{"compound": "HfPtS2Te2", "system": "2D sheet, +2% in-plane uniaxial strain perpendicular to the shortest lattice vector", "method": "optB86b-vdW", "calculated bandgap energy [eV]": 0.00}
{"compound": "InGaN2", "space_group": "P3m1", "system": "shear strain of +2.4% between the [0001] and [1-100] directions", "measured": "In0.5Ga0.5N (alloy, wurtzite, P63mc): band gap = 1.75 eV (film, 295 K, optical absorption)", "method": "HSE06@PBE", "calculated bandgap energy [eV]": 1.33}
{"compound": "CuAu-type GaInP2", "measured": "GaInP2 (phase not stated): band gap = 1.8 eV", "method": "DFT-PBE", "calculated bandgap energy [eV]": 0.69}
{"compound": "GeHf2O6", "space_group": "C2", "method": "HSE06@PBE", "calculated bandgap energy [eV]": 6.03}
{"compound": "Sc2Ge2S5", "space_group": "P-3m1", "method": "GW (G0W0@PBEsol)", "calculated bandgap energy [eV]": 1.24}
{"compound": "Ba2BiIrO6", "space_group": "Fm-3m", "method": "AM05", "calculated bandgap energy [eV]": 0.00}
{"compound": "wurtzite AlAs", "space_group": "P63mc", "measured": "AlAs (cubic, F-43m): band gap = 2.16 eV (indirect)", "method": "DFT-HSE06", "calculated bandgap energy [eV]": 2.43}
{"compound": "cubic potassium tantalum oxide", "measured": "band gap = 3.65 eV (cubic perovskite, 77 K, second of two analyses of same data, Faraday effect)", "method": "DFT-PBEsol", "calculated bandgap energy [eV]": 2.13}
{"compound": "TiSi3C4", "space_group": "P3m1", "method": "vdW-DF2", "calculated bandgap energy [eV]": 1.15}
{"compound": "Ba2Si", "space_group": "Fm-3m", "method": "DFT-PBEsol", "calculated bandgap energy [eV]": 0.00}
{"compound": "SrInSn", "space_group": "P63/mmc", "method": "DFT-PBEsol", "calculated bandgap energy [eV]": 0.00}
{"compound": "wurtzite zinc(II) oxide", "system": "under uniaxial strain of +1% in the [0001] direction, other dimensions fixed", "measured": "unstrained ZnO (wurtzite, P63mc): band gap = 3.37 eV", "method": "HSE06@PBE", "calculated bandgap energy [eV]": 2.41}
{"compound": "strontium stannate", "space_group": "Imma", "measured": "SrSnO3 (Pnma): optical gap = 3.88 eV (298 K, direct allowed transition, undoped, UV-visible absorption)", "method": "AM05", "calculated bandgap energy [eV]": 1.60}
{"compound": "BaSrHfSnO6", "space_group": "Pmmm", "system": "-0.8% uniaxial strain along [010]", "method": "DFT-PBEsol", "calculated bandgap energy [eV]": 3.48}
{"compound": "PbSnSe2", "space_group": "R-3m", "method": "HSE03+SOC", "calculated bandgap energy [eV]": 0.16}
{"compound": "MoWSe4", "space_group": "P-6m2", "measured": "Mo0.5W0.5Se2 (monolayer, P63/mmc): optical gap = 1.65 eV (monolayer, 12 K, photoluminescence)", "method": "rSCAN", "calculated bandgap energy [eV]": 0.99}